TiNb₃CN₃ (space group P3m1, No. 156), biaxial ε_∥ = +1.6%, (0001) plane / PBEsol / volume per atom 11 Å^3/atom
In6BAs7 (space group R3m) / PET-MAD-S 1.6 (machine-learned potential) / frequency of the lowest Γ-point optical mode (negative values denote imaginary frequencies) 25.81 cm-1
HgS (mercury sulfide) (space group R3m, No. 160) / Stillinger-Weber (force field) / volume per atom 25 Å^3/atom; vs measured: HgS (F-43m): volume 25.05 Å³/atom (diffraction)
InGaP2 (space group P3m1), -3% biaxial strain in the (0001) plane / r²SCAN / strain energy per atom 23.61 meV atom⁻¹ / avg. in-plane stress (+ = tension) -5.609 GPa
Co₃CuNi₄ (space group P4/mmm, No. 123) / MACE-MPA-0 (machine-learned potential) / volume per atom 11 Å^3/atom
VCrP8 (space group C2) / PBEsol / density of states within about 0.2 eV of the Fermi energy 0.318 states/eV per atom
NaIn₃P₂Te₂ (space group P-4m2, No. 115) / N12 (remark: without LO-TO splitting) / maximum zone-center phonon frequency (no LO-TO splitting) 311 cm-1
Y4PdO7 (space group C2/m) / PBEsol / average distance from the Y site to the atoms in its nearest-neighbour shell 2.417 angstrom
V₂Co₃Ni (space group C2, No. 5) / PET-OMat-S (machine-learned potential) / volume per atom 11 Å^3/atom
MnNiCl₆ (space group P-31m, No. 162) / HLE16 / net spin moment 0.6 μB/atom
LaIrSi (space group P213), at 0.5 GPa / r²SCAN / density of states within about 0.4 eV of the Fermi energy 0.355 states/eV per atom
Sc₃Au₂In (space group P4/mmm, No. 123) / PBEsol / volume per atom 20 Å^3/atom
L10 AuCu (space group P4/mmm), -3% biaxial strain in the (100) plane / rev-vdW-DF2 / density of states within about 0.2 eV of the Fermi energy 0.274 states/eV per atom / mean Fermi speed 11.52 10⁵ m/s / avg. in-plane stress (+ = tension) -1.678 GPa
LaPtInO₆ (space group P312, No. 149), lattice parameters set to LaPtAlO₆ values / rev-vdW-DF2 / density of states within about 0.2 eV of the Fermi energy 0.837 states/eV per atom
CuMoSe₄ (space group P1, No. 1), ordered P1 structure with 50% unlike-atom pairs / HSE06 (remark: doubtful: it includes the strain energy of another functional's geometry) / energy difference ΔE with respect to the P-1 arrangement having 0% dissimilar-atom pairs 28.62 meV atom⁻¹
RbTlZn₂P₂ (space group P-3m1, No. 164) / PBEsol / ΔE_f -0.2 eV atom⁻¹
Ce3Pt4Ge2Si2 (space group Immm), at 4.5 GPa / PBEsol / cell length a 3.913 angstrom / unit cell dimension b 4.154 angstrom / lattice parameter c 24.95 angstrom / mass density 11.48 g/cc / mean nearest-neighbour distance 2.573 angstrom / shortest bond length from Ge to its first coordination sphere 2.425 angstrom
NaReF₆ (space group Fm-3m, No. 225) / SCAN+rVV10 / ΔE_f -2.5 eV atom⁻¹
PbSrSbBr (space group R3m, No. 160) / r2SCAN+rVV10 / mass density 5.796 g/cc / mean nearest-neighbour distance 3.079 angstrom / cell length a 4.557 angstrom / lattice parameter c 23.73 angstrom / average nearest-neighbor distance at the 6-coordinate Sb site 3.178 angstrom
rock-salt tantalum carbide, +1.6% biaxial strain parallel to (001), zero out-of-plane strain / PBEsol (remark: without LO-TO splitting) / maximum zone-center phonon frequency (no LO-TO splitting) 559 cm-1
Ti2VAu (space group Ama2) / PET-OMat-S (machine-learned potential) / ΔE_f -0.3 eV atom⁻¹
V₃CP (space group Cmcm, No. 63), +1% biaxial strain parallel to (001), zero out-of-plane strain / r²SCAN / density of states within about 0.2 eV of the Fermi energy 0.706 states/eV per atom / strain energy per atom 3.330 meV atom⁻¹ / avg. in-plane stress (+ = tension) 4.714 GPa
Hg2CdSeTe2 (space group P3m1) / PBEsol / VRH shear modulus G 13.67 GPa / E_VRH 37.19 GPa / elastic modulus C11 67.39 GPa / elastic modulus C12 35.90 GPa / elastic modulus C13 30.72 GPa / elastic modulus C33 71.22 GPa
BaSiO₃ (barium metasilicate) (space group Pm-3m, No. 221), lattice parameters set to SrSiO₃ values / GAM (remark: doubtful) / reciprocal of the direction-averaged inverse hole effective mass 0.676 m₀